Task: estimate the DFT-PBEsol result for SnPbS$_{2}$ (P4/mmm).
Answer: cell volume per atom 24.7 A^3/atom

Q: What does SevenNet-0 (machine-learned potential) give for MnGe$_{3}$SSe$_{3}$ (R3m) (remark: doubtful: it relaxed to a cell whose proportions differ from the given one's by over 8%)?
A: The cell volume per atom is 22.6 A^3/atom.

Task: estimate the Stillinger-Weber (force field) result for Cd$_{2}$ZnS$_{2}$Se (Imm2) (+1% uniaxial strain along [100]).
Answer: cell volume per atom 24.2 A^3/atom

Task: estimate the DFT-PBE result for CoFe (Cmmm) (-1% biaxial strain in the (001) plane).
Answer: cell volume per atom 11.3 A^3/atom
Experiment gives unstrained CoFe (Pm-3m) a volume of 11.66 Å³/atom (diffraction).

Task: estimate the DFT (r2SCAN) result for AgCuAu$_{2}$Sn$_{2}$ (Cmcm) (-1.2% biaxial strain in the (001) plane).
Answer: cell volume per atom 19.0 A^3/atom

Task: estimate the rev-vdW-DF2 result for NbW$_{2}$ (Fmmm).
Answer: cell volume per atom 16.5 A^3/atom

Task: estimate the MACE-MPA-0 (machine-learned potential) result for TiSi$_{2}$O$_{6}$ (C222) (+0.75% biaxial strain in the (001) plane).
Answer: cell volume per atom 16.0 A^3/atom

Task: estimate the MACE-MPA-0 (machine-learned potential) result for SrAl$_{2}$TiO$_{6}$ (I$\bar{4}$2m).
Answer: cell volume per atom 10.3 A^3/atom

Task: estimate the DFT-PBE result for hexagonal diplatinum silicide (+2.4% biaxial strain in the (0001) plane).
Answer: cell volume per atom 15.0 A^3/atom
When unstrained Pt2Si (I4/mmm) is measured, the volume is 15.49 Å³/atom (diffraction).

Q: What does DFT (LDA) give for silicon carbide (P6$_{3}$/mmc)?
A: The cell volume per atom is 14.2 A^3/atom.
When SiC (24-layer polytype, R3m) is measured, the volume is 10.37 Å³/atom (diffraction).

Task: estimate the MACE-MPA-0 (machine-learned potential) result for rock-salt lanthanum arsenide (+1% uniaxial strain along [110]).
Answer: cell volume per atom 30.0 A^3/atom
In the lab, unstrained LaAs (Fm-3m) shows a volume of 29.09 Å³/atom (diffraction).

Task: estimate the DFT (r2SCAN) result for Nb2CAs MAX phase (P63/mmc) (-1.2% biaxial strain in the (0001) plane).
Answer: cell volume per atom 14.2 A^3/atom

Task: estimate the PET-OMat-S (machine-learned potential) result for manganese telluride (P6$_{3}$/mmc) (at 4 GPa) (remark: doubtful: it relaxed to a cell whose proportions differ from the given one's by over 8%).
Answer: cell volume per atom 21.3 A^3/atom
Measurements on MnTe (Fm-3m) at ambient pressure find a volume of 26.73 Å³/atom (diffraction).

Q: What does MACE-MPA-0 (machine-learned potential) give for ordered PbSe$_{0.4}$Te$_{0.6}$ (C2/m) (-1% biaxial strain in the (001) plane)?
A: The cell volume per atom is 33.0 A^3/atom.

Task: estimate the PET-OMat-S (machine-learned potential) result for HfSn2N4 (Pm).
Answer: cell volume per atom 16.6 A^3/atom

Task: estimate the DFT-PBE result for ordered Zr$_{0.5}$Ti$_{0.5}$Si (Pmn2$_{1}$) (-1.5% uniaxial strain along [100]).
Answer: cell volume per atom 16.3 A^3/atom